Calculated properties

- NaB₆C (space group Amm2), +1% isotropic strain within the (001) plane: DFT-PBEsol (remark: doubtful) hole effective mass (harmonic mean over directions) 0.609 m_e
- Rb₂PtBrCl₂I (space group Amm2): DFT-PBEsol (remark: doubtful) hole effective mass (harmonic mean over directions) 2.079 m_e
- C4H12I6O4Ta2 (space group P-1): rVV10 hole effective mass (harmonic mean over directions) 1.976 m_e, G_Hill 4.01 GPa, modulus of elasticity (Hill average) 10.85 GPa, Hill-averaged Poisson ratio 0.351
- Ac₂SeTeH₂ (space group P-3m1): DFT-PBEsol hole effective mass (harmonic mean over directions) 0.723 m_e, G_Hill 43.28 GPa, modulus of elasticity (Hill average) 106.5 GPa, C11 124.6 GPa, C12 37.26 GPa
- Cs2AgCoCl6 (space group P-3m1): DFT (r2SCAN) (remark: doubtful) hole effective mass (harmonic mean over directions) 4.206 m_e
- NaSr₂Pb₂B₃N₆ (space group Fmmm): LMBJ hole effective mass (harmonic mean over directions) 0.627 m_e
- KBa2BiO5 (space group Immm), -1.5% biaxial strain in the (010) plane: DFT-PBEsol (remark: doubtful) hole effective mass (harmonic mean over directions) 1.741 m_e
- Sb₃AuO₆ (space group P2/m): DFT-PBEsol (remark: doubtful: the gap is so narrow that the bands may be inverted) hole effective mass (harmonic mean over directions) 1.696 m_e
- ordered MgSe₀.₁₂₅Te₀.₈₇₅ (space group Fmm2), +1.5% biaxial (100) strain at constant perpendicular cell length: TASK hole effective mass (harmonic mean over directions) 0.793 m_e
- ordered In₀.₇₅Ga₀.₂₅Se (space group R3m): r2SCAN+D3(BJ) hole effective mass (harmonic mean over directions) 0.234 m_e
- Ge₂H₁₂B₂N₂ (space group P2₁/c), 1 GPa: LAK hole effective mass (harmonic mean over directions) 1.356 m_e
- NaLaIn2I6 (space group R3), -3% uniaxial strain along [0001]: SCAN hole effective mass (harmonic mean over directions) 1.508 m_e
- BaBi2PdO5 (space group P4/mbm): mTASK hole effective mass (harmonic mean over directions) 1.141 m_e, median optical excitation energy 5.801 eV
- YSc₂In₂N₅ (space group R3m), uniaxially strained by +2.25% along [0001]: DFT (r2SCAN) hole effective mass (harmonic mean over directions) 0.436 m_e, energy difference ΔE with respect to the unstrained lattice 6.267 meV/atom, uniaxial tensile stress (negative in compression) 7.403 GPa
- PbSnMgTe₃ (space group C2/m), C2 ordering, 57% unlike pairs: rVV10 hole effective mass (harmonic mean over directions) 0.132 m_e
- alpha-nickel(II) molybdate, +2.4% isotropic strain within the (001) plane: DFT (r2SCAN) hole effective mass (harmonic mean over directions) 1.382 m_e, maximum site-projected spin moment 1.673 Bohr magnetons, energy difference ΔE with respect to the unstrained lattice 8.420 meV/atom, ⟨σ∥⟩ (tension positive) 4.403 GPa [expt.: unstrained NiMoO4 (C2/m): ordered moment 1.62 μB (for Ni, 1.5 K, neutron powder diffraction)]
- MgIn₂Se₂Te₂ (space group C2): DFT-PBEsol hole effective mass (harmonic mean over directions) 0.219 m_e, G_Hill 13.78 GPa, modulus of elasticity (Hill average) 35.35 GPa, Hill-averaged Poisson ratio 0.282, aggregate compressional wave velocity VP 2.998 km/s
- SrHfSe3 (space group Cmcm): DFT (r2SCAN) hole effective mass (harmonic mean over directions) 0.538 m_e
- Ag₂HgSnS₂Te₂ (space group C2): TASK hole effective mass (harmonic mean over directions) 0.229 m_e
- ordered Cd₀.₆Zn₀.₄S₀.₂Te₀.₈ (space group Cm), 1 GPa: DFT (r2SCAN) hole effective mass (harmonic mean over directions) 0.248 m_e
- C₃HClTe₃ (space group P2₁/c): r2SCAN+D3(BJ) hole effective mass (harmonic mean over directions) 1.254 m_e
- C₁₆H₁₁BrO (space group P2₁/c): rev-vdW-DF2 hole effective mass (harmonic mean over directions) 4.964 m_e
- ordered CuAl₀.₅Ga₀.₅S₀.₅Se₁.₅ (space group P1): DFT (r2SCAN) hole effective mass (harmonic mean over directions) 0.413 m_e, G_Hill 33.42 GPa, modulus of elasticity (Hill average) 87.26 GPa, Hill-averaged Poisson ratio 0.306, aggregate compressional wave velocity VP 4.933 km/s
- AuSbO2 (space group C2/m): MGGAC hole effective mass (harmonic mean over directions) 2.574 m_e
- Mg2Zn3Se3Te2 (space group R3m): DFT-PBEsol hole effective mass (harmonic mean over directions) 0.300 m_e
- C₁₈H₄Cl₄N₄S₄ (space group P-1), 2 GPa: TASK hole effective mass (harmonic mean over directions) 0.980 m_e
- RbBaTeF (space group P4/nmm): DFT-PBEsol hole effective mass (harmonic mean over directions) 1.070 m_e
- C₁₇H₁₅NO₄ (space group P1): rVV10 (remark: doubtful: the cell isn't fully relaxed) hole effective mass (harmonic mean over directions) 4.790 m_e
- HfNAt (space group Pmmn): rev-vdW-DF2 hole effective mass (harmonic mean over directions) 0.267 m_e, G_Hill 27.67 GPa, modulus of elasticity (Hill average) 67.78 GPa, Hill-averaged Poisson ratio 0.225
- PSF3 (space group Pmn21), at 8 GPa: r2SCAN+D3(BJ) hole effective mass (harmonic mean over directions) 1.348 m_e
- Na₂CdSiSe₄ (space group I-42m): MS0 hole effective mass (harmonic mean over directions) 1.196 m_e
- ordered GeSe₀.₇₅Te₀.₂₅ (space group Pm), uniaxially strained by +1.6% along [010]: rSCAN hole effective mass (harmonic mean over directions) 0.359 m_e